Computed values

formula & symmetry & method & remark & result & measured \\
\hline
cotunnite-type calcium dichloride & Pnma & r2SCAN+rVV10 & - & total magnetic moment per atom 0.00 μB/atom & - \\
Eu3Sn & Pm-3m & DFT (r2SCAN) & - & shear modulus 23.8 GPa; tensile modulus 57 GPa & - \\
ThCo2B2 & I4/mmm & DFT (r2SCAN) & - & incompressibility 180 GPa & - \\
CsAcCdTe3 & Cmcm & DFT (PBE) & - & total magnetic moment per atom 0.00 μB/atom & - \\
Rb2CdF4 & I4/mmm & DFT (r2SCAN) & - & total magnetic moment per atom 0.00 μB/atom & - \\
HoLuS3 & R3 & DFT (r2SCAN) & 4f levels left out & calculated minimum direct energy gap 3.05 eV & - \\
silicon diphosphide & P-3m1 & r2SCAN+rVV10 & - & cell volume per atom 15.0 Å³/atom & SiP2 (Pa-3): volume = 15.28 Å³/atom (diffraction) \\
RbLaO2 & R-3m & DFT (r2SCAN) & - & density 5.38 g/cm³; formation energy ΔE_cp relative to the most competing phases -117 meV per atom; cohesive energy (E_coh) 5.42 eV atom⁻¹ & - \\